DFT results

formula & symmetry & system & measured & theory & remark & result \\
\hline
In3Sn & Cmmm & - & - & LDA & without LO-TO splitting & maximum zone-center phonon frequency (no LO-TO splitting) 118 cm-1 \\
BaTi2O5 & C2/m & +3% biaxial strain in the (001) plane & - & HSE03 & - & calculated minimum direct band gap 3.377 eV \\
2H-WSSe & - & - & - & PBE+D3(BJ) & - & c$_{33}$ 69.71 GPa; c$_{44}$ 23.09 GPa; polycrystalline Poisson's ratio ν (Hill average) 0.195 \\
CdAsTe$_{3}$ & C2/m, #12 & using the CdPTe$_{3}$ cell parameters & - & PBE+D3(BJ) & - & average nearest-neighbour interatomic distance 2.654 Å; As-site bond length averaged over the 4 nearest neighbours 2.568 Å \\
α-BiFeO$_{3}$ & - & uniaxially strained by +3% along [0001] & unstrained BiFeO3 (rhombohedrally distorted perovskite, R3c): a = 5.579, c = 13.869 Å (hexagonal setting, X-ray diffraction); unstrained BiFeO3 (perovskite, R3c): density = 8.331 g/cm³ (from unit-cell volume) & r2SCAN & not the ground state & a 5.577 Å; unit-cell parameter c 14.40 Å; ρ 8.035 g cm⁻³; average nearest-neighbour interatomic distance 2.003 Å; shortest Fe–neighbor distance in the first coordination shell 1.937 Å; distance from Fe to its farthest first-shell neighbor 2.205 Å \\
ordered BaZr$_{0.5}$Ti$_{0.5}$O$_{3}$ & P4mm, #99 & (001) plane strained biaxially by -3% & - & PBEsol & - & static k value 33 \\
ordered Ge$_{1.5}$Si$_{1.5}$N$_{4}$ & C2, #5 & uniaxially strained by -2.4% along [001] & - & LDA & - & cell volume per atom 10 Å^3/atom \\
diamond cubic Si & Fd-3m & - & shear modulus = 63.7 GPa (diamond cubic, 300 K, square root of c44(c11-c12)/2 from single-crystal constants), Young's modulus = 169 GPa (single crystal, bulk crystal), C11 = 166 GPa (single crystal, 300 K), C12 = 63.9 GPa (cubic, single crystal, 298 K), C44 = 79.62 GPa (single crystal, 300 K), Poisson's ratio = 0.22 (diamond, single crystal) & CHGNet 0.3.0 (machine-learned potential) & - & modulus of rigidity (Hill average) 42.00 GPa; VRH Young's modulus 105.0 GPa; c$_{11}$ 118.5 GPa; c$_{12}$ 45.87 GPa; c$_{44}$ 46.30 GPa; polycrystalline Poisson's ratio ν (Hill average) 0.250 \\
ordered Sn$_{0.2}$Ge$_{0.1}$Si$_{0.7}$ & Cm, #8 & (010) plane strained biaxially by -1% & - & PBEsol & doubtful: the gap is so narrow that the bands may be inverted & directionally averaged hole effective mass (harmonic mean) 0.153 m0 \\
TiTa$_{2}$IrCo$_{8}$ & Cm, #8 & (001) plane strained biaxially by +1% & - & PET-OMat-S (machine-learned potential) & - & cell volume per atom 12 Å^3/atom \\
CoAg & R-3m, #166 & at 9 gigapascals & - & MACE-MPA-0 (machine-learned potential) & - & cell volume per atom 14 Å^3/atom \\
α-Ti & - & - & - & PBEsol & - & product of resistivity and electron mean free path in the ab plane 12.39 10⁻¹⁶ Ω m²; out-of-plane (c-axis) ρλ product 9.656 10⁻¹⁶ Ω m² \\
ZnO & F-43m & +3% biaxial strain in the (111) plane & unstrained ZnO (P63mc): volume = 11.90 Å³/atom (293 K, diffraction) & LDA & - & cell volume per atom 12 Å^3/atom \\
PtSi & Pmmn, #59 & - & PtSi (phase not stated): band gap = 0 eV (metallic, no gap) & r2SCAN & - & calculated electronic band gap 0.0 eV \\
ordered SnS$_{0.5}$Te$_{0.5}$ & - & freestanding sheet, in-plane strain: +4%, biaxial & - & PET-OMat-S (machine-learned potential) & - & total energy per atom referenced to zero strain 28.11 meV atom⁻¹; mean normal membrane stress (tension positive) 2.075 N/m \\
ordered GeS$_{0.5}$Se$_{0.25}$Te$_{0.25}$ & Pm, #6 & (001) plane strained biaxially by +1% & - & rSCAN & - & CBM effective mass 0.25 m0 \\
In$_{2}$AlNSb$_{2}$ & I-4m2, #119 & (001) plane strained biaxially by -2% & - & MACE-MPA-0 (machine-learned potential) & - & total energy per atom referenced to zero strain 3.549 meV atom⁻¹; average in-plane stress (σ$_{xx}$ + σ$_{yy}$)/2 (tensile > 0) -1.061 GPa \\
CsTiICl$_{2}$ & P4/mmm, #123 & - & - & PBEsol & - & electronic density of states near the Fermi level (within about 0.2 eV) 0.754 states/eV per atom; spin polarization near the Fermi level 100 %; highest spin magnetic moment among all atomic sites 1.556 μ_B \\
Bi$_{2}$O$_{2}$Te & I4/mmm, #139 & - & - & PBE & - & cell volume per atom 21 Å^3/atom \\
ordered In$_{0.25}$Ga$_{0.75}$Se$_{0.75}$S$_{0.25}$ & P3m1, #156 & - & - & PBE0+D3(BJ)-ATM & - & calculated electronic band gap 2.0 eV \\
ZrSi$_{5}$N$_{8}$ & R-3m, #166 & - & - & GFN1-xTB (tight binding) & - & B$_{0}$ 227 GPa \\
Mg$_{6}$TeSeO$_{12}$ & R-3, #148 & - & - & SevenNet-l3i5 (machine-learned potential) & - & cell volume per atom 11 Å^3/atom \\
kesterite-type Cu$_{2}$ZnSnS$_{4}$ & - & uniaxially strained by +1.6% along [001] & unstrained Cu2ZnSnS4 (I-4): volume = 20.02 Å³/atom (293 K, diffraction) & PBE & - & cell volume per atom 21 Å^3/atom \\
Al & Fm-3m & - & shear modulus = 27 GPa (99.5% pure), Young's modulus = 71 GPa (350 K), Poisson's ratio = 0.33 (fcc), longitudinal speed of sound = 6.42 km/s (approximate), transverse speed of sound = 3.08 km/s (293 K, isotropic solid) & SevenNet-0 (machine-learned potential) & - & modulus of rigidity (Hill average) 22.22 GPa; VRH Young's modulus 61.06 GPa; relative total energy (P63/mmc phase taken as zero) -0.87 meV atom⁻¹; polycrystalline Poisson's ratio ν (Hill average) 0.374; isotropic aggregate V$_{P}$ 6.366 km/s; polycrystalline shear wave velocity 2.857 km/s \\
CoCu3Al3 & R3m & +2.4% biaxial strain in the (0001) plane & - & LDA & - & total magnetic moment per atom 0.1 μB per atom \\
TlCrVO$_{4}$ & Pmmn, #59 & - & - & PBE+U & - & highest spin magnetic moment among all atomic sites 2.940 μ_B \\
CdGa$_{2}$As$_{2}$ & Cmmm, #65 & at 6 gigapascals & - & r2SCAN & doubtful & electronic density of states near the Fermi level (within about 0.2 eV) 0.349 states/eV per atom \\
BSbO$_{4}$ & P6$_{4}$22, #181 & - & - & PBE & - & frequency of the lowest Γ-point optical mode (negative values denote imaginary frequencies) -144.2 cm-1; average high-frequency dielectric constant 3.507; direction-averaged n(0) 1.873; Δn (n$_{e}$ − n$_{o}$) 0.086 \\
NbZr$_{2}$O$_{6}$ & I4/mmm, #139 & - & - & PBEsol & - & electronic density of states near the Fermi level (within about 0.2 eV) 0.512 states/eV per atom \\
Nb & Im-3m & - & bulk modulus = 170.3 GPa (bcc) & r2SCAN & - & B$_{0}$ 180 GPa \\
VWSe$_{4}$ & P-6m2, #187 & - & - & vdW-DF2 & doubtful: it includes the strain energy of another functional's geometry & ΔE$_{f}$ -0.4 eV per atom \\
GeSi7 & P-43m & -1.5% biaxial strain in the (001) plane & - & PET-OMat-S (machine-learned potential) & - & cell volume per atom 20 Å^3/atom \\